Computed values

When CdS [P3m1] is calculated with Stillinger-Weber (force field), the volume is 25 Å³/atom. In experiments on CdS (F-43m), the volume is 24.81 Å³/atom (diffraction).

When Hf4AuCu2Ga [R-3m] is calculated with SOGGA, the volume is 17 Å³/atom.

We ran LDA on C15 NbCo2 [Fd-3m] and found that its volume is 12 Å³/atom. As measured, it has a volume of 12.95 Å³/atom (diffraction).

We ran PET-MAD-S 1.6 (machine-learned potential) on V$_{2}$IrRh [Cmmm] and found that its volume is 14 Å³/atom.

We ran HSE06 on Mg4SSe2Te [Fmm2] and found that its volume is 27 Å³/atom.

When Mn$_{2}$N [Pnnm] is calculated with r2SCAN, the volume is 10 Å³/atom.

When TlRbLi$_{2}$Te$_{2}$ [P4mm] is calculated with r2SCAN, the volume is 31 Å³/atom.

When Pb$_{2}$TiTaO$_{6}$ [P4/mmm] is calculated with r2SCAN, the volume is 13 Å³/atom.

When GaAl$_{2}$Sb$_{3}$ [P3m1] is calculated with HSE06, the volume is 29 Å³/atom.

When NiMo7 [P4/mmm] is calculated with MACE-MPA-0 (machine-learned potential), the volume is 15 Å³/atom.

We ran PBEsol on Mn$_{2}$Co$_{2}$Al$_{7}$ [C2/m] ((001) in-plane biaxial strain of -1%) and found that its volume is 13 Å³/atom.

We ran SevenNet-0 (machine-learned potential) on SrCd5Bi4 [P-3m1] (-0.5% uniaxial strain along [11-20]) (remark: doubtful: the cells may differ in a second way, such as a distortion that only some of them made, so their differences needn't come from the stated change) and found that its volume is 33 Å³/atom.